Within HSE06@PBE, tetragonal RbInTe2 (I4/mcm) is found to have a calculated band gap of 1.80 eV.

The (11-20) surface of InGaAs2 (P3m1) (8.3 Å film) was studied in r2SCAN0, where its ionization potential equals 6.04 eV.

the (1 0 0) orthorhombic Si2CGe surface (Pmn21) (8.2-Å-thick slab) was studied in PBE+D3(BJ) (remark: doubtful: it includes the strain energy of another functional's geometry), where its surface energy equals 0.92 J/m2.

Within DFT (PBEsol), cubic ReTe2 (Pa-3) is found to have a calculated band gap of 0.00 eV.

monoclinic HfZrNb4C2N4 (C2/m) was studied in DFT (PBEsol), where its formation energy equals -1.26 eV/atom.

A 2D form of triclinic AgSiF6 (P-1) (1 monolayer) was studied in PBE+D3(BJ), where its work function equals 8.56 eV.

Within DFT (PBEsol), the (0 1 0) orthorhombic ZrMoIr2Si2 surface (Pmc21) (21.7-Å-thick slab) is found to have a surface energy of 2.80 J/m2.

The (11-20) surface of wurtzite InP (P63mc) (6.3 Å film) was studied in r2SCAN meta-GGA, where its calculated smallest direct gap equals 1.827 eV. Experiment gives InP (P63mc) a band gap of 1.42 eV (nanostructure, 300 K, photoluminescence).

monoclinic Sc2AlN3 (P21/m) was studied in r2SCAN+D3(BJ)-ATM (remark: doubtful), where its electron effective mass equals 0.33 m_e.

the (0001) rhombohedral W3Mo surface (R-3m) (5.5-Å-thick slab) was studied in DFT (PBE), where its density of states within about 0.2 eV of the Fermi level equals 0.985 states/eV per atom.

A sheet of orthorhombic SiP2 (Pbam) (2 layers) was studied in DFT-LDA, where its electron effective mass equals 0.25 m_e.

The neutral point defect V_{Rh} in tetragonal RhNiAs (P4/nmm) (relative to the pure elements, supercell of 24 atoms) was studied in r2SCAN meta-GGA, where its formation energy equals 0.90 eV.